Computed values

Crystal  Space group  Theory  Remark  Calculated band gap E_g [eV]  expt.
orthorhombic Tb3Ag3Ga8  Immm  r²SCAN  4f levels left out  0.00  -
monoclinic C8H6Br4  P2_1/c  HSE  -  4.10  -
monoclinic ordered Bi2Se2.5S0.5  C2/m  HSE  -  0.51  -
tetragonal LiCuIn2Se4  I-4  HSE  -  1.56  LiCuIn2Se4 (alloy, I-42d): band gap 1.5 eV